{"formula": "Cu1 Mn2 O4", "sg": "Imma, orthorhombic", "xc": "DFT-r2SCAN", "largest atomic moment [μB]": 3.28, "magnetisation [T]": 0.00, "lead of parallel spins over the best other order [meV per magnetic atom]": -12}
{"formula": "As1 Co1 K1 O4", "sg": "R-3, rhombohedral", "xc": "r²SCAN+U", "largest atomic moment [μB]": 2.62, "magnetisation [T]": 0.00, "lead of parallel spins over the best other order [meV per magnetic atom]": -1, "observed": "saturation moment per atom 0.3143 μB (powder, in a saturating field, 2 K, SQUID magnetisation)"}
{"formula": "Mn3Se4", "sg": "Fd-3m", "xc": "r²SCAN+rVV10", "remark": "the magnetic order is undecided", "largest atomic moment [μB]": 4.15, "magnetisation [T]": 0.61, "size of the spin polarisation at Fermi level [%]": 100, "lead of parallel spins over the best other order [meV per magnetic atom]": -3}
{"formula": "La1 Nb3 O6", "sg": "Immm, orthorhombic", "xc": "DFT-r2SCAN", "largest atomic moment [μB]": 0.27, "magnetisation [T]": 0.09, "size of the spin polarisation at Fermi level [%]": 86, "lead of parallel spins over the best other order [meV per magnetic atom]": 4}
{"formula": "Tb1 Te5 Tl4", "sg": "P3m1, trigonal", "xc": "r²SCAN+rVV10", "remark": "4f moments left out; the magnetic order is undecided", "largest atomic moment [μB]": 0.11, "magnetisation [T]": 0.02, "size of the spin polarisation at Fermi level [%]": 21, "lead of parallel spins over the best other order [meV per magnetic atom]": 3}
{"formula": "double perovskite NaBa2OsO6", "xc": "DFT-r2SCAN", "largest atomic moment [μB]": 0.44, "magnetisation [T]": 0.08, "size of the spin polarisation at Fermi level [%]": 97, "lead of parallel spins over the best other order [meV per magnetic atom]": 13, "observed": "saturation moment per atom 0.02 μB (double perovskite)"}
{"formula": "HfTa2Ru2B2", "sg": "Cmmm", "xc": "DFT-r2SCAN", "largest atomic moment [μB]": 0.14, "magnetisation [T]": 0.04, "size of the spin polarisation at Fermi level [%]": 25, "lead of parallel spins over the best other order [meV per magnetic atom]": 1.5}
{"formula": "Cr2 Li3 Ni1 O6", "sg": "P-1, triclinic", "xc": "r²SCAN+U", "largest atomic moment [μB]": 2.33, "magnetisation [T]": 0.00, "lead of parallel spins over the best other order [meV per magnetic atom]": -7}